formula & symmetry & case & observed & method & remark & result \\
\hline
Cu2AgTaSe4 & P-42m & - & - & DFT-PBE & - & direction-averaged hole mass mh (harmonic mean) 0.627 m_e \\
SiC & P-6m2 & - & - & rev-vdW-DF2 & - & unit-cell edge length a 3.097 Å; c lattice constant 6.645 Å \\
ordered Cd0.5Zn0.5Se & R3m & (11-20) face, film thickness 16.8 Å & - & RPBE & - & ionization potential (IP) 5.6 eV \\
rutile-type SiO2 & - & (100) face, film thickness 8.5 Å & SiO2 (amorphous): ionisation energy = 9.4 eV & optB88-vdW & - & ionization potential (IP) 8.9 eV \\
Hf2P2S & P-3m1 & (11-20) face, film thickness 3.8 Å & - & revPBE & doubtful: it includes the strain energy of another functional's geometry & γ_surf 0.3 J/m² \\
Sc2TiSiO7 & Cm & (010) face, film thickness 8.7 Å & - & DFT-PBEsol & - & γ_surf 1.3 J/m² \\
YScInN3 & I4mm & - & - & DFT-PBE & - & elastic Debye temperature θD 565.3 K \\
CrZrN2 & P4/mmm & (110) face, film thickness 8.8 Å & - & DFT-PBEsol & - & nearest-neighbor distance averaged over all atoms 2.102 Å; film thickness (nucleus to nucleus) 6.688 Å; minimum nearest-neighbour distance 2.032 Å \\
zinc-blende InSb & F-43m & - & volume = 33.85 Å³/atom (diffraction) & MACE-MPA-0 (machine-learned potential) & - & V/N 36 A^3/atom \\
Ba2PbZn3O6 & C2 & - & - & DFT-PBE & - & E_form -1.7 eV atom⁻¹ \\
wolframite-type ScNbO4 & P2/c & - & - & DFT-PBEsol & - & V/N 12 A^3/atom \\
CdGeI4 & Pm & - & - & PBE+D3(BJ) & - & unit-cell edge length a 7.293 Å; b-axis length 4.233 Å; c lattice constant 20.59 Å; ρ_calc 5.430 g/cm3; nearest-neighbor distance averaged over all atoms 2.999 Å; lattice angle β of the conventional cell 90.08 degrees \\
ordered Hf0.5Zr0.5N & P-3m1 & point defect Ti_Hf, 1 of 8 replaced & - & DFT (r2SCAN) & - & mean density of states in a window of roughly ±0.4 eV centred on EF 0.261 states/eV per atom \\
C & R-3m & point defect V_C^{×} (site 2 of 2), periodic cell with 36 atoms & - & DFT (r2SCAN) & doubtful & net μ_spin per cell 2 μ_B \\
Ir3Pd2Ni3Si4 & Pm & - & - & SevenNet-0 (machine-learned potential) & - & B0 199 GPa \\
PtAl & - & (001) film, about 7 Å thick, with Ge for the outermost Al & - & DFT (r2SCAN) & - & mean density of states in a window of roughly ±0.2 eV centred on EF 0.345 states/eV per atom \\
Pt2Ga3 & - & (0001) film, about 10 Å thick, with Al for the outermost Ga & - & RPBE & - & electron work function 4.0 eV \\
GeSiC & P3m1 & (11-20) face, film thickness 8.2 Å & - & DFT-PBEsol & - & electron work function 4.6 eV \\
ordered NbAs0.5P0.5 & Cm & point defect Hf_Nb (site 5 of 6), 16.7% Hf substitution & - & RPBE & doubtful & mean density of states in a window of roughly ±0.4 eV centred on EF 0.406 states/eV per atom \\
HfOS & P213 & (001) face, film thickness 8.5 Å & - & DFT-PBEsol & - & γ_surf 1.6 J/m² \\
WSe2 & - & point defect W_Se^{×} in a sheet, periodic cell with 36 atoms & - & DFT-PBE & - & separation of the outermost nuclei along the surface normal 3.474 Å; avg. 1NN radial relaxation around the defect (+ outward, − inward) 0.020 Å; maximum displacement of a host atom from its unrelaxed position 0.092 Å \\
PtPb4 & Ccce & - & PtPb4 (P4/nbm): volume = 26.55 Å³/atom (diffraction) & DFT-PBEsol & - & V/N 27 A^3/atom \\
bct In & - & (001) face, film thickness 4.6 Å & In (I4/mmm): work function = 4.12 eV & optB88-vdW & - & electron work function 3.8 eV \\
Ba2Ca2Li3MgZn4 & Pm & - & - & DFT-PBE & - & mean Mg–neighbor distance (12 nearest neighbors) 3.262 Å; mean Li–neighbor distance (12 nearest neighbors) 3.279 Å \\
IrO2 & P42/mnm & neutral H interstitial, under +0.75% of biaxial strain in the (001) plane, 24-atom cell, O-rich & - & DFT-PBE & doubtful: it includes the strain energy of another functional's geometry & formation energy 0.4 eV \\
AgNO2 & Imm2 & - & - & r2SCAN+D3(BJ) & - & computed widest band gap in the vicinity of the Fermi level 1.338 eV; computed energy of the lowest unoccupied state relative to the highest occupied state 1.338 eV \\
SiGe & C2/c & - & Si0.5Ge0.5 (alloy, amorphous): optical gap = 1.45 eV (film, hydrogenated a-Si,Ge:H, about 50 at.% Ge, glow discharge, Tauc plot) & DFT-PBEsol & - & computed widest band gap in the vicinity of the Fermi level 0.429 eV; computed energy of the lowest unoccupied state relative to the highest occupied state 0.429 eV \\
NbOCl3 & P-421m & point defect N_O, 12.5% N substitution & - & DFT-PBEsol & - & net μ_spin per cell 1 μ_B; max. atomic spin moment ms 0.755 μ_B \\
NaLiTaNbO6 & R3 & - & - & DFT-PBEsol & - & ρ_calc 5.849 g/cm3; nearest-neighbor distance averaged over all atoms 1.973 Å; unit-cell edge length a 5.344 Å; c lattice constant 13.77 Å; mean Ta–neighbor distance (6 nearest neighbors) 1.992 Å; mean Nb–neighbor distance (6 nearest neighbors) 1.991 Å \\
GaAl5Sb6 & Pm & point defect Sn_Al (site 2 of 5), 1 of 10 replaced & - & WC & doubtful: it includes the strain energy of another functional's geometry & substitution energy 0.9 eV \\
epsilon-InSe & P-6m2 & - & InSe (rhombohedral, R3m): formation enthalpy = -118 kJ/mol (298 K) & r2SCAN+rVV10 & doubtful: it includes the strain energy of another functional's geometry & E_form -0.7 eV atom⁻¹ \\
CuAl5 & - & (001) film, about 13 Å thick ({111} on the underlying cubic axes) & - & RPBE & - & electron work function 3.9 eV \\